Simulation summary

## orthorhombic Ga1 Lu1 N3 Y1 (Imm2), at p = 12 GPa
DFT-PBE results
lattice constant a: 3.233 Å
lattice constant b: 4.684 Å
lattice constant c: 9.555 Å
density: 8.620 g/cm³
mean distance to the nearest neighbour: 2.223 Å
shortest distance from Y to its first shell of neighbours: 2.285 Å

## trigonal Cd1 Se1 Te1 Zn1 (P3m1), biaxially strained by +0.5% in the (0001) plane
DFT-PBE results
energy relative to the unstrained cell: 0.345 meV/atom
mean in-plane stress, positive in tension: 0.365 GPa

## TaVSe2S2, sheet, on the lattice of TaSnSe2S2
PW91 results
work function: 5.32 eV

## tetragonal Al5 As2 P3 (I-4m2), biaxially strained by -0.75% in the (110) plane
DFT-PBEsol results
volume: 21.2 Å³/atom

## HfZr2CN2 (C2), +1.2% uniaxial strain along [010]
PET-OMat-S (machine-learned potential) results
volume: 12.4 Å³/atom

## trigonal Ga2 N1 P1 (P3m1), (0001) in-plane biaxial strain of -3.6%, no out-of-plane cell relaxation
DFT-PBEsol results
mean distance to the nearest neighbour: 2.025 Å
shortest distance from P to its first shell of neighbours: 2.212 Å
longest distance from P to its first shell of neighbours: 2.316 Å

## tetragonal Al1 Ni2 Se2 (I4/mmm)
WC results
theoretical band gap: 0.00 eV

## rhombohedral C1 Cd1 O3 (R-3c), using the MgCO3 cell parameters
DFT-PBEsol results
lowest optical phonon at the zone centre (negative if imaginary): -149.8 cm⁻¹

## rhombohedral B6 C6 Ca1 Lu1 (R3m)
PET-OMat-S (machine-learned potential) results
remark: doubtful: it relaxed to a cell whose proportions differ from the given one's by over 8%
bulk modulus: 139 GPa

## rhombohedral Ni4 Si3 Sn1 (R3)
DFT-PBE results
volume: 13.0 Å³/atom

## rhombohedral C2 Hf1 Ti1 (R-3m)
DFT-PBE results
density of states within about 0.2 eV of the Fermi level: 0.147 states/eV per atom

## orthorhombic Al3 As5 Ga3 N1 (Pmm2), biaxially strained by -0.8% in the (001) plane
DFT-PBE results
volume: 21.1 Å³/atom

## tetragonal Ba2 F2 Fe2 O1 S2 (I4/mmm), ε_[001] = -1.2%, uniaxial
PET-OMat-S (machine-learned potential) results
energy relative to the unstrained cell: 0.543 meV/atom
uniaxial stress, positive in tension: -0.792 GPa

## monoclinic As2 Ga1 In2 Sb1 (Cm), biaxially strained by -0.8% in the (100) plane
PBE+D3(BJ) results
theoretical band gap: 0.00 eV

## monoclinic Ge1 Pt4 Si3 (Pm)
DFT-PBEsol results
formation energy: -0.68 eV/atom

## Y6ScGaN8 (P2/m), +2.4% biaxial strain in the (001) plane, other dimensions held
DFT-PBEsol results
theoretical band gap: 0.27 eV

## tetragonal Al3 Co1 Cu2 (P4/mmm)
DFT-PBEsol results
volume: 12.3 Å³/atom

## Pb3SSe2 (P-3m1)
DFT-PBEsol results
elastic constant C33: 57.52 GPa
elastic constant C44: 29.99 GPa
Poisson's ratio (Hill average): 0.369
longitudinal speed of sound in a polycrystal: 2.873 km/s
transverse speed of sound in a polycrystal: 1.310 km/s
elastic Debye temperature: 150.9 K

## rhombohedral Si1 Sn1 (R3m)
AM05 results
theoretical smallest direct gap: 0.419 eV

## orthorhombic Ge5 Si7 (Pmm2)
HSE03 results
theoretical band gap: 0.88 eV

## orthorhombic O5 Ru1 W1 (Pmma)
DFT (LDA) results
remark: doubtful
density of states within about 0.4 eV of the Fermi level: 0.222 states/eV per atom

## trigonal C6 Ge1 Si5 (P3m1), using the SnSi5C6 cell parameters
DFT-PBEsol results
elastic constant C33: 448.4 GPa
elastic constant C44: 145.7 GPa

## Pt1 Se2, sheet, in-plane uniaxial ε = +1%, ⊥ shortest lattice translation
LAK results
theoretical band gap: 1.62 eV

## Mg3CdO4 (Pm-3m), +1% biaxial strain in the (001) plane
DFT-PBEsol results
static dielectric constant: 20.2

## Sm-123 (Ba2SmCu3O7), biaxially strained by +2.4% in the (001) plane
HSEsol results
theoretical band gap: 0.00 eV

## rhombohedral Bi3 Sb1 Te6 (R3m), biaxially strained by -3% in the (0001) plane
GFN1-xTB (tight binding) results
energy relative to the unstrained cell: 10.27 meV/atom
mean in-plane stress, positive in tension: -1.847 GPa

## tetragonal Mn1 O2 (P42nm), biaxially strained by -1% in the (001) plane
DFT-PBE results
magnetic moment: 0.00 μB/atom

## cubic Lu1 Mg1 (Pm-3m)
rev-vdW-DF2 results
theoretical band gap: 0.00 eV

## alpha-PbO2-type SnO2 (Pbcn)
PBE+D3 results
theoretical band gap: 0.75 eV
observed: SnO2 (Pbcn): band gap = 3.74 eV (film, optical transmission)

## rhombohedral Cr1 Ni1 O6 Sr3 (R-3c)
PBE+U results
volume: 13.5 Å³/atom

## C15 ZrFe2
DFT-PBE results
magnetic moment: 1.02 μB/atom
observed: saturation moment per atom = 1.07 μB (C15)

## tetragonal As2 Fe2 Li1 Zn1 (P4mm), ε_[001] = -1%, uniaxial
DFT-PBE results
lattice constant a: 3.890 Å
lattice constant c: 5.661 Å
density: 6.471 g/cm³
mean distance to the nearest neighbour: 2.410 Å
shortest distance from Fe to its first shell of neighbours: 2.343 Å
longest distance from Fe to its first shell of neighbours: 2.751 Å